Calculated properties

formula & space group & case & theory & calculated band gap E$_g$ [eV] & observed \\
\hline
TiMo$_3$S$_2$Te$_6$ & P3m1 & at 3 GPa & rev-vdW-DF2 & 0.00 & - \\
HfZrSi$_2$O$_8$ & P$\bar{4}$2m & on the lattice of HfZrTi2O8 & DFT-HSE06 & 2.63 & - \\
Li$_2$Al$_2$SeS$_3$ & Amm2 & P1 order with 50% unlike pairs & optB88-vdW & 0.82 & - \\
Ta-Nb compound Ta$_5$Nb$_2$ & I4/mmm & -4.5% biaxial strain in the (001) plane & rSCAN & 0.00 & - \\
ordered Hf$_{0.75}$Ti$_{0.25}$S$_2$ & R$\bar{3}$m & - & GW (G0W0 from r2SCAN) & 1.67 & - \\
Mg$_2$Cd$_3$S$_3$Se$_2$ & Imm2 & - & mBJ & 2.66 & - \\
In2SbAs & P-4m2 & - & DFT-r2SCAN & 0.00 & InAs0.50Sb0.50 (alloy, zinc blende, F-43m): band gap 0.11 eV (film, 5 K, magneto-infrared transmission) \\
famatinite-type Cu$_3$SbSe$_4$ & - & - & DFT-HSE06 & 0.00 & band gap 0.31 eV (300 K, reported gaps scatter widely, probably defects, absorption) \\
Cu$_2$In$_2$S$_3$Te & C2 & at 4 GPa & PBE0 & 1.94 & - \\
NiCo$_6$Ge (nickel cobalt germanide) & P$\bar{6}$m2 & -1.5% biaxial strain in the (0001) plane & PBEsol+DMFT & 0.00 & - \\
Co2PdPt2 & C2/m & on the lattice of Co2PdNi2 & DFT-r2SCAN & 0.00 & - \\
BiOI & - & atomically thin sheet, +0.75% biaxial strain in its plane & DFT-PBEsol & 1.49 & - \\
Bi$_2$WO$_6$ (bismuth tungsten oxide) & Aea2 & -4.5% biaxial strain in the (001) plane & GAM & 2.13 & - \\
TaGe (tantalum germanide) & Cmmm & - & DFT-HSE06 & 0.00 & - \\
ordered Ge$_{0.25}$Si$_{0.75}$ & P3m1 & on the lattice of SnSi3 & DFT-r2SCAN & 0.61 & - \\
CS$_2$ & P4$_2$/mnm & - & TASK & 3.95 & - \\
calcite-type AlBO$_3$ & - & - & RS-DDH & 9.27 & - \\
Cs$_3$Cl$_2$Br & P$\bar{6}$m2 & +1.6% uniaxial strain along [0001], other dimensions held & DFT (LDA) & 4.33 & - \\
TiSb (titanium antimonide) & P2$_1$3 & - & DFT-r2SCAN & 0.00 & - \\
Cd$_4$SnSe$_5$ (cadmium tin selenide) & I4/mmm & +0.75% uniaxial strain along [110] & BEEF-vdW & 0.00 & - \\
ZrMnRhGe & F-43m & - & DFT-r2SCAN & 0.31 & - \\
1T-ZrTe$_2$ & - & +1.6% uniaxial strain along [1-100] & r2SCAN+D3(BJ) & 0.00 & - \\
chalcopyrite MgSiAs2 & I-42d & -4.5% biaxial strain in the (100) plane & DFT-HSE06 & 1.51 & unstrained MgSiAs2 (I-42d): band gap 1.83 eV \\
MoPd2 & Immm & - & WC & 0.00 & - \\